InVC2 (R3m, rhombohedral) by PBEsol → average volume per atom 13.6 A^3/atom
CuAu-type CuInS2 by r2SCAN (remark: without LO-TO splitting) → highest-frequency Γ mode without LO–TO splitting 306 1/cm [observed: CuInS2 (I-42d): highest zone-centre phonon = 328 cm⁻¹ (infrared spectroscopy)]
PtAg2NiSi4 (Pm, monoclinic) by MACE-MPA-0 (machine-learned potential) → wavenumber of the lowest-lying optical phonon at the Brillouin zone centre (negative if imaginary) 28.40 1/cm
TiCo (Pm-3m, cubic), -1.5% biaxial strain in the (001) plane by PET-OMat-S (machine-learned potential) → wavenumber of the lowest-lying optical phonon at the Brillouin zone centre (negative if imaginary) 224.3 1/cm
cubic Laves phase NaAu2 by PBEsol → bulk modulus B0 88 GPa
CoPtPdMn (Pmmm), -1.6% uniaxial strain along [010] by LDA → electronic density of states near the Fermi level (within about 0.4 eV) 1.222 states/eV per atom, maximum local spin moment 3.343 μB
vacancy-ordered double perovskite Cs2SnCl6 by GW (G0W0@PBE) → calculated bandgap 5.15 eV [observed: optical gap = 4.89 eV (powder, diffuse reflectance)]
bcc Fe (Im-3m, cubic), +3% biaxial strain in the (001) plane, other dimensions held by PBEsol → net spin moment 2.26 μ_B/atom [observed: unstrained Fe (bcc, Im-3m): saturation moment per atom = 2.2 μB]
Fe4Pt3Pd (Cmmm, orthorhombic), +1% biaxial strain in the (010) plane by PBE → lattice constant a 5.501 Å, unit-cell parameter b 10.82 Å, lattice constant c 3.803 Å, ρ_calc 13.43 g/cm^3, average nearest-neighbor distance 2.697 Å, shortest Pd nearest-neighbour distance 2.700 Å
phase III KNO3 by PBE → static k value 4.9 [observed: KNO3 (Pnma): static permittivity = 4.37 (powder, 293 K, radio-frequency dielectric measurement)]
ZrO2 (P4_2/nmc, tetragonal), -2.4% biaxial strain in the (001) plane by HSE06 → calculated smallest valence-to-conduction band gap at the same k-point 6.013 eV [observed: ZrO2 (tetragonal, P42/nmc): smallest direct gap = 5.87 eV (film, nanostructure, 5 nm layers in Al2O3 nanolaminate, Al2O3 absorption subtracted, optical transmission and reflection)]
TiGe2 (Cmcm, orthorhombic) by r2SCAN → electronic density of states near the Fermi level (within about 0.2 eV) 0.278 states/eV per atom, energy relative to the Fddd phase -10.44 meV per atom
HfZrO4 (Pc, monoclinic), -1% biaxial strain in the (100) plane by LDA → calculated smallest valence-to-conduction band gap at the same k-point 3.831 eV
Y3ScO6 (R3), +1% biaxial strain in the (10-10) plane, other dimensions held by PBEsol → average nearest-neighbor distance 2.170 Å, shortest O nearest-neighbour distance 2.105 Å, first-shell O bond distance (max.) 2.358 Å
GeSiO4 (P321), -2% biaxial strain in the (0001) plane by PBE+D3 → calculated bandgap 4.05 eV
Hf2Sn2S7Se (Cm), +2% uniaxial strain along [001] by PBE → calculated bandgap 0.15 eV